InAl7P4As4 (space group Pm, No. 6)
functional: HSE06
theoretical widest band gap in the vicinity of the Fermi level: 2.297 eV
theoretical energy separation between the highest filled and lowest empty states: 2.297 eV

tellurium tetraiodide (TeI4) (space group P-1, No. 2), Cl_{I} defect (1-fold site), 1 in 24
functional: LDA
theoretical widest band gap in the vicinity of the Fermi level: 0.921 eV
theoretical energy separation between the highest filled and lowest empty states: 0.921 eV

CsKMg2Sb2 (space group P4mm)
functional: PBEsol+D3
theoretical widest band gap in the vicinity of the Fermi level: 1.095 eV
theoretical energy separation between the highest filled and lowest empty states: 1.095 eV

akimotoite (magnesium metasilicate) (space group R-3, No. 148), Nb_{Si} defect, 1 in 8
functional: PBEsol
theoretical widest band gap in the vicinity of the Fermi level: 3.861 eV
theoretical energy separation between the highest filled and lowest empty states: 0.429 eV
expt.: undoped MgSiO3 (enstatite, Pbca): band gap = 8.8 eV (300 K, normal-incidence specular reflectance)

vanadium pentoxide (V2O5) (space group Cc, No. 9)
functional: HSE06
theoretical widest band gap in the vicinity of the Fermi level: 2.982 eV
theoretical energy separation between the highest filled and lowest empty states: 2.982 eV
expt.: V2O5 (orthorhombic layered (Pmmn)): optical gap = 2.3 eV (single crystal, 300 K, transmission EELS)

GeSi3 (space group Pmm2, No. 25), As_{Ge} defect, 1 in 8
functional: HSE06
theoretical widest band gap in the vicinity of the Fermi level: 0.608 eV
theoretical energy separation between the highest filled and lowest empty states: 0.000 eV

Zn2SSe (space group Pmc21, No. 26), Vac_{Se}[0] defect (site 1 of 2), 32-atom cell
functional: HSE12s
theoretical widest band gap in the vicinity of the Fermi level: 2.499 eV
theoretical energy separation between the highest filled and lowest empty states: 2.499 eV

MgZn4O5 (space group R3m, No. 160), N_{O} defect (site 4 of 5), 6.67% N
functional: GW (G0W0 from r²SCAN)
remark: doubtful
theoretical widest band gap in the vicinity of the Fermi level: 1.185 eV
expt.: Mg0.2Zn0.8O (wurtzite, P63mc): band gap = 3.58 eV (film, 300 K, UV-Vis transmittance and reflectance)

BeCd2HgTe4 (space group Pmm2, No. 25)
functional: r2SCAN
theoretical widest band gap in the vicinity of the Fermi level: 0.956 eV
theoretical energy separation between the highest filled and lowest empty states: 0.956 eV

CdZn3S3Te (space group Cm, No. 8), Te_{i}[0] defect, 32-atom cell
functional: DSH
theoretical widest band gap in the vicinity of the Fermi level: 1.695 eV
theoretical energy separation between the highest filled and lowest empty states: 1.695 eV

Mg3AlCd17Te21 (space group Cm)
functional: r2SCAN
theoretical widest band gap in the vicinity of the Fermi level: 1.007 eV
theoretical energy separation between the highest filled and lowest empty states: 0.000 eV

K2NiBr5 (space group I4mm, No. 107)
functional: r²SCAN0
remark: doubtful
theoretical widest band gap in the vicinity of the Fermi level: 1.900 eV

Na2PbMnCl6 (space group R3, No. 146), Mn_{Cl}[0] defect (site 2 of 2), 30-atom cell
functional: PBEsol
theoretical widest band gap in the vicinity of the Fermi level: 0.505 eV
theoretical energy separation between the highest filled and lowest empty states: 0.407 eV

barium cadmium pyrophosphate (BaCdP2O7) (space group P-1, No. 2), Vac_{P}[0] defect (site 1 of 2), 44-atom cell
functional: LDA
remark: doubtful
theoretical widest band gap in the vicinity of the Fermi level: 1.358 eV

Y2VO5 (space group C2/c, No. 15)
functional: revM11
remark: doubtful
theoretical widest band gap in the vicinity of the Fermi level: 9.426 eV

Ca2Sb2O7 (space group Fd-3m)
functional: DD-r²SCANH
theoretical widest band gap in the vicinity of the Fermi level: 2.635 eV
theoretical energy separation between the highest filled and lowest empty states: 2.635 eV
expt.: Ca2Sb2O7 (orthorhombic, Imma): band gap = 4.5 eV (powder, UV-vis diffuse reflectance)

Cu2ZnSiS4 (space group Pmn21)
functional: DD-RSH-CAM
theoretical widest band gap in the vicinity of the Fermi level: 3.279 eV
theoretical energy separation between the highest filled and lowest empty states: 3.279 eV
expt.: band gap = 2.99 eV (wurtz-stannite, indirect, E perpendicular to c, extrapolated to 0 K)

Nb4Pt5Sn5 (space group I-4, No. 82)
functional: DD-r²SCANH
theoretical widest band gap in the vicinity of the Fermi level: 1.119 eV
theoretical energy separation between the highest filled and lowest empty states: 1.119 eV

ZrI2Cl (space group Amm2, No. 38)
functional: HSE06+D3(BJ)
remark: doubtful
theoretical widest band gap in the vicinity of the Fermi level: 0.901 eV

Ba4AsSe2Cl (space group P2/m, No. 10), Te_{As} defect, 1 in 4
functional: HSE06
theoretical widest band gap in the vicinity of the Fermi level: 1.123 eV
theoretical energy separation between the highest filled and lowest empty states: 0.000 eV

In2Ga2AlN5 (space group Cm, No. 8), N_{i}[0] defect, 30-atom cell
functional: LAK
remark: doubtful
theoretical widest band gap in the vicinity of the Fermi level: 0.880 eV

triclinic bismuth tantalate, Fe_{Ta} defect (site 2 of 2), 25% Fe
functional: HSE06
theoretical widest band gap in the vicinity of the Fermi level: 2.057 eV
theoretical energy separation between the highest filled and lowest empty states: 2.057 eV
M_tot per cell: 5 Bohr magnetons
maximum site-projected spin moment: 4.139 Bohr magnetons
expt.: undoped BiTaO4 (P-1): band gap = 3.06 eV (powder, UV-vis diffuse reflectance)

magnesium aluminate (MgAl2O4) (space group I41/amd, No. 141), P_{Al} defect, 1 in 8
functional: HSEsol
theoretical widest band gap in the vicinity of the Fermi level: 3.612 eV
theoretical energy separation between the highest filled and lowest empty states: 3.612 eV

Y$_{2}$C$_{3}$N$_{6}$ (space group C2/m, No. 12), manganese replacing yttrium, 25% Mn
functional: HSE06
theoretical widest band gap in the vicinity of the Fermi level: 1.775 eV
theoretical energy separation between the highest filled and lowest empty states: 0.517 eV
M_tot per cell: 4 Bohr magnetons
maximum site-projected spin moment: 3.803 Bohr magnetons

Ga8PGeAs5Sb (space group P1, No. 1), middle pair
functional: HSE06
theoretical widest band gap in the vicinity of the Fermi level: 0.837 eV
theoretical energy separation between the highest filled and lowest empty states: 0.000 eV

Hg3STe2 (space group I-4m2), As substituting for S, 1 in 5
functional: PBE0
remark: doubtful
theoretical widest band gap in the vicinity of the Fermi level: 0.591 eV
theoretical energy separation between the highest filled and lowest empty states: 0.591 eV
M_tot per cell: 3 Bohr magnetons

stibnite (antimony trisulfide), As_{S} defect (2-fold site), 1 in 24
functional: DD-r²SCANH
theoretical widest band gap in the vicinity of the Fermi level: 0.947 eV
theoretical energy separation between the highest filled and lowest empty states: 0.947 eV
M_tot per cell: 1 Bohr magnetons
maximum site-projected spin moment: 0.479 Bohr magnetons
expt.: undoped Sb2S3 (orthorhombic, Pnma): band gap = 1.7 eV (300 K)

kesterite-type copper zinc germanium sulfide, Ni_{Cu} defect (site 2 of 2), 25% Ni
functional: r2SCAN
theoretical widest band gap in the vicinity of the Fermi level: 0.294 eV
theoretical energy separation between the highest filled and lowest empty states: 0.294 eV
expt.: undoped Cu2ZnGeS4 (I-4): band gap = 2.25 eV (single crystal, spectroscopic ellipsometry at room temperature)

PbFCl-type CaHCl (space group P4/nmm)
functional: LDA
theoretical widest band gap in the vicinity of the Fermi level: 3.530 eV
theoretical energy separation between the highest filled and lowest empty states: 3.530 eV

Ruddlesden–Popper Ba3Sn2O7, Fe_{Sn} defect, 1 in 4
functional: AM05
remark: doubtful
theoretical widest band gap in the vicinity of the Fermi level: 0.293 eV

BaCuBiTe3 (space group P-1, No. 2), Pb_{Bi} defect, 1 in 6
functional: BEEF-vdW
theoretical widest band gap in the vicinity of the Fermi level: 0.822 eV
theoretical energy separation between the highest filled and lowest empty states: 0.000 eV

CaSn2S4 (space group Ama2, No. 40), Bi_{Sn} defect (4-fold site), 12.5% Bi
functional: r2SCAN
theoretical widest band gap in the vicinity of the Fermi level: 1.526 eV
theoretical energy separation between the highest filled and lowest empty states: 0.000 eV